Calculated properties

Formula  Space group  measured  Method  Formation energy from the elements [eV/atom]
CuRuO2  R-3m  -  r²SCAN  -0.75
Mg2TlAl  Fm-3m  -  r²SCAN  0.08
trigonal CaCd2Br6  P-31m  -  r2SCAN+rVV10  -1.46
monoclinic Ca4SbCl5  C2/m  -  r2SCAN+rVV10  -2.36
ilmenite-type CaSnO3  -  -  r²SCAN  -2.49
trigonal Sr(IO3)2  P-3  Sr(IO3)2 (P-1): formation enthalpy = -1.1737 eV/atom (298 K)  r2SCAN+rVV10  -1.16
Ba2SrTeO6  C2/m  -  r²SCAN  -2.56
tetragonal Re2Al  I4/mmm  -  r2SCAN+rVV10  -0.29
rhombohedral CsSc(CO3)2  R-3m  -  r²SCAN  -2.27
monoclinic CsRb2LuF6  Pc  -  r²SCAN  -3.55
WB2Se2S2  P-6m2  -  rev-vdW-DF2  -0.44
rock-salt YC  -  -  r²SCAN  -0.08
rhombohedral ErNb4C5  R-3m  -  r²SCAN  -0.64
tetragonal CsCoRuAs2  I-4m2  -  r²SCAN  -0.46
tetragonal NaGaGeSe4  I-4  -  r2SCAN+rVV10  -0.70
orthorhombic BaPdO2  Cmcm  -  r²SCAN  -1.80
orthorhombic ScPtH3  Cmcm  -  r²SCAN  -0.59
cubic CuInI4  P-43m  -  r2SCAN+rVV10  -0.28
tetragonal Na4Tl15Te20  I4  -  r²SCAN  -0.35
triclinic LaAgNb4O12  P1  -  r²SCAN  -2.83
orthorhombic Zr3TcOs2  Cmcm  -  r²SCAN  -0.17
orthorhombic Ba2CdSe3  Pnma  -  r2SCAN+rVV10  -1.87
rhombohedral Tl2Pb(SeO4)2  R-3m  -  r2SCAN+rVV10  -1.02
monoclinic RbVTeO6  C2  -  r²SCAN  -1.87
NaAgPdCl6  P312  -  r²SCAN  -0.89
orthorhombic InVO4  -  -  r²SCAN  -2.28
hexagonal BaZnGe  P63/mmc  -  r2SCAN+rVV10  -0.60
trigonal YAgS2  P-3m1  -  r2SCAN+rVV10  -1.53
monoclinic Cu3Ge4As7  C2  -  r²SCAN  -0.05
rock-salt LaAs  -  formation enthalpy = -73 kcal/mol, or -1.58 eV/atom (NaCl structure)  r2SCAN+rVV10  -1.84
hexagonal Cd(OH)Cl  P63mc  formation enthalpy = -498 kJ/mol (powder, 298 K, observed value from the National Bureau of Standards thermochemical tables)  r2SCAN+rVV10  -1.33
monoclinic Zn(ClO4)2  P21/c  Zn(ClO4)2 (phase not stated): formation enthalpy = -247.86 kJ/mol (298 K, solution calorimetry)  r2SCAN+rVV10  -0.28